SevenNet-0 (machine-learned potential) run on FePd3Ni2 (Cmmm, no. 65) finished: shear modulus (Hill average) = 41.78 GPa, Young's modulus (Hill average) = 114.9 GPa, Poisson's ratio (Hill average) = 0.375, longitudinal speed of sound in a polycrystal = 4.545 km/s, transverse speed of sound in a polycrystal = 2.033 km/s, elastic Debye temperature = 286.9 K
GGA-PBEsol run on AgSc2AsSe2 (I-4m2), on the lattice of AgIn2AsSe2 finished: bulk modulus = 50 GPa
GGA-PBEsol run on 2H delafossite cuprous chromite, -1.5% biaxial strain in the (0001) plane finished: lattice constant a = 2.920 Å, lattice constant c = 11.41 Å, density = 5.816 g/cm³, mean distance to the nearest neighbour = 1.871 Å, shortest distance from Cr to its first shell of neighbours = 1.967 Å, longest distance from Cr to its first shell of neighbours = 1.967 Å; vs expt.: unstrained CuCrO2 (P63/mmc): a = 2.974, c = 11.4 Å (diffraction)
PBEsol+D3(BJ) run on C4H15B11Br6Si (P-1, no. 2) (remark: doubtful: it includes the strain energy of another functional's geometry) finished: formation energy = -0.34 eV/atom
HSE run on Ca6In2O (Fm-3m, no. 225) finished: computed band gap = 0.00 eV
DD-RSH-CAM run on Tl4HClBr2 (P2/m, no. 10) finished: computed smallest direct gap = 2.885 eV
GGA-PBEsol run on Sc2TiO3 (P-3m1, no. 164) finished: volume = 10.3 Å³/atom
RS-DDH run on Y2SiMoO8 (I-4, no. 82) finished: computed band gap = 4.34 eV